Calculated properties

We ran r2SCAN+rVV10 on A15 Cr$_3$Rh and found that its density of states within about 0.4 eV of the Fermi energy is 1.362 states/eV per atom.
When Ca$_3$Ag$_2$Al$_7$ [R-3m] is calculated with DFT (r2SCAN), the a-axis length is 5.601 Å and the cell length c is 26.73 Å. As measured, it has a = 5.614, c = 26.788 Å (diffraction).
We ran hybrid DFT (HSE06) on a Cd-on-Mg substitution ($\mathrm{Cd_{Mg}}$) (site 1 of 4) in Mg$_9$In$_2$Sn [P4/mmm] (1 in every 36 substituted) and found that its substitution energy E$_{sub}$ is 0.16 eV.
When tungsten(IV) telluride [Pmn2$_1$] is calculated with MS-PBEl, the density of states within about 0.4 eV of the Fermi energy is 0.245 states/eV per atom.
We ran DFT-PBEsol on an Ag-on-Al substitution ($\mathrm{Ag_{Al}}$) (next to 8 Al and 4 Ti) in TiAl$_2$ [I4$_1$/amd] (1 in every 16 substituted) and found that its substitution energy E$_{sub}$ is 0.44 eV.
When MgZr$_4$Se$_8$ [C2/m] is calculated with GFN1-xTB (tight binding) (remark: doubtful: it relaxed to a cell whose proportions differ from the given one's by over 8%), the density of states within about 0.4 eV of the Fermi energy is 1.950 states/eV per atom.
We ran DFT (r2SCAN) on RuCo$_4$Ga$_3$ [P4/mmm] and found that its density of states within about 0.4 eV of the Fermi energy is 0.653 states/eV per atom, its spin polarisation in the vicinity of the Fermi level is -5.43 % and its largest on-site spin moment is 1.254 μB.
When the (110) surface of L21 ScPd$_2$In (slab thickness = 6.9 Å) is calculated with PET-OMAD-S (machine-learned potential), the surface energy per unit area is 1.21 J/m².
When a Ge-on-Al substitution ($\mathrm{Ge_{Al}}$) (next to 6 Al and 6 Rh) in Rh$_2$Al$_5$ [P6$_3$/mmc] (1 in every 20 substituted) is calculated with DFT (r2SCAN), the substitution energy E$_{sub}$ is 1.75 eV.
We ran hybrid DFT (HSE06) on the (001) surface of Pd3CuZn [Cmcm] (8.1 Å film) (remark: doubtful: it includes the strain energy of another functional's geometry) and found that its surface energy per unit area is 1.40 J/m².
When Hf$_5$Te$_6$Se$_2$ [C2/m] is calculated with MACE-MPA-0 (machine-learned potential), the speed of sound (shear waves, polycrystal) is 1.445 km s⁻¹ and the θ$_D$ from elastic constants is 158.5 K.
When a Pb-on-Sc substitution ($\mathrm{Pb_{Sc}}$) in scandium orthoaluminate perovskite (1 in every 8 substituted) is calculated with r2SCAN+rVV10, the substitution energy E$_{sub}$ is 8.33 eV.
We ran DFT (LDA) on a neutral missing Ta atom ($\mathrm{v_{Ta}}$) (site 1 of 2) in Ta$_3$Sn [P4/mmm] (simulation box of 32 atoms) and found that its density of states within about 0.4 eV of the Fermi energy is 0.748 states/eV per atom.
We ran r2SCAN+rVV10 on the (10-10) surface of Y2Ni3Cu [P63/mmc] (8.8 Å film) and found that its vacuum work function is 3.20 eV.
When Ni6CuAl5 [C2/m] is calculated with r2SCAN+rVV10, the density of states within about 0.4 eV of the Fermi energy is 0.510 states/eV per atom.
We ran SG4 on ZrAuZn$_2$ [Cmcm] and found that its density of states within about 0.4 eV of the Fermi energy is 0.471 states/eV per atom.